DFT results

Crystal; Symmetry; System; Functional; Remark; Result; observed
Sc3GeN2; P6_3/mmc, hexagonal; -; HSE06; -; computed bandgap 0.00 eV; -
ordered Hf0.25Zr0.75N; R-3m, rhombohedral; dilute Nb impurity; r2SCAN; -; "Nb solution enthalpy -1.35 eV; solution energy of Nb at the solubility limit 0.12 eV; ΔV per Nb atom -1.5 Å3"; -
LaNi3B; Imma, orthorhombic; -; r2SCAN; -; atomic volume 14.3 Å^3/atom; -
Pd5SnSi; P4/mmm; -; r2SCAN; -; atomic volume 15.7 Å^3/atom; -
Te2SeO7; Pmn2_1, orthorhombic; -; HSE06; -; "computed minimum direct energy gap 4.70 eV; computed band gap with SOC 4.48 eV"; -
Sr3Ru2O7; Ccce; -; r2SCAN; the magnetic order is undecided; "maximum on-site magnetic moment 1.12 μB; volume magnetization μ0M 0.30 T; absolute spin polarisation at the Fermi level 100 %; magnetic energy difference ΔE = E_other − EFM (lowest-energy other order) 1 meV per magnetic atom"; -
Cs2GeO2Se; P-1, triclinic; -; r2SCAN+rVV10; -; atomic volume 26.8 Å^3/atom; -
Li3Pb; Fm-3m; (111) surface; RPBE; on (111), next to Li and Pb; "RPBE activation energy for H2 dissociation from the gas phase 0.77 eV; DFT-RPBE transition state energy for dissociative chemisorption of H2 0.77 eV; final-state energy EFS for H2 dissociation (adjacent fragments, RPBE) 0.15 eV"; -
LaZnGa; P6_3mc, hexagonal; -; r2SCAN+rVV10; -; bulk modulus 68 GPa; -
V5SiC2; I4/mcm; interstitial Cl; r2SCAN; with the framework broken; binding energy Eb of one inserted Cl atom -5.42 eV; -
(110) Pt3Si2 surface; Cmcm, orthorhombic; -; r2SCAN; -; vacuum work function 4.98 eV; -
CuGe12Si16P3; P1, triclinic; -; r2SCAN; -; computed minimum direct energy gap 0.43 eV; -
ordered In0.875Ga0.125P; F-43m, cubic; -; r2SCAN+rVV10; -; formation enthalpy -0.36 eV atom⁻¹; -
double perovskite barium zinc tungstate; -; -; HSE06; -; net magnetization 0.00 μ_B/atom; -
Nowotny–Juza lithium zinc nitride; -; -; r2SCAN+rVV10; -; "volumetric mass density 5.03 g cm⁻³; decomposition energy (negative if stable) -100 meV per atom; crystal binding energy relative to isolated atoms 3.12 eV atom⁻¹"; density = 4.61 g/cm³ (antifluorite type)
MnRh5Zn6; Immm, orthorhombic; -; r2SCAN; -; "r.m.s. velocity on the Fermi surface 5.57 10⁵ m/s; ωp (E ∥ a) 4.45 eV; plasma frequency along the b axis 3.93 eV; plasma energy along the c direction 4.15 eV"; -
LaNiSn2; Cmcm; (131) surface; r2SCAN; on (131), with the saddle 0.14 eV below the gas; r2SCAN activation energy for H2 dissociation from the gas phase 0 eV; -
Cu2GeSeS2; Cmc21; -; r2SCAN; -; "shear modulus μ 34 GPa; Young's modulus E 89 GPa"; -
ZnNiF6; R-3, rhombohedral; -; r2SCAN; -; net magnetization 0.00 μ_B/atom; -
La11Ni4Ag9; Cmmm, orthorhombic; -; r2SCAN+rVV10; -; "shear modulus μ 18 GPa; Young's modulus E 50 GPa"; -
Sr23PtNb4O32; Cm, monoclinic; -; r2SCAN; -; formation enthalpy -2.97 eV atom⁻¹; -
ordered Ga0.5Al1.5O3; R-3, rhombohedral; Cu interstitial; r2SCAN; -; M_tot(host cell + one Cu atom) − M_tot(host cell) 0.00 μB; -
PbTi2O6; C2/m, monoclinic; neutral vacancy on the Ti sublattice; r2SCAN+rVV10; -; change in total cell magnetization due to one vacancy 0.00 μB; -
ZrNbNi6; Pmm2, orthorhombic; -; r2SCAN; -; atomic volume 12.5 Å^3/atom; -
(0001) KPd3Hg2 surface; P6/mmm, hexagonal; -; RPBE; relaxed again to a volume 9% larger than its try's; H adsorption energy (RPBE) -0.60 eV; -
Cu3NbTe2Se2; Cmm2, orthorhombic; -; HSE06+D3; -; atomic volume 23.0 Å^3/atom; -
NaLuTe2; R-3m, rhombohedral; -; r2SCAN+rVV10; -; net magnetization 0.00 μ_B/atom; -
(131) Ti4BeN2 surface; Cmcm, orthorhombic; -; r2SCAN; -; surface energy σ 2.42 J/m²; -
CoZn3; P63/mmc; -; r2SCAN; -; formation enthalpy -0.01 eV atom⁻¹; -
Hf2TiN3; I4/mmm, tetragonal; F interstitial; r2SCAN; -; "volume change on inserting one F atom 11.1 Å3; M_tot(host cell + one F atom) − M_tot(host cell) 0.00 μB"; -
LiCuIn2Se4; I-4, tetragonal; -; HSE06; -; computed bandgap 1.56 eV; LiCuIn2Se4 (alloy, I-42d): band gap = 1.5 eV
Mo3Mn3B8; Pmm2; -; r2SCAN; -; lowest antisite pair formation energy 0.34 eV; -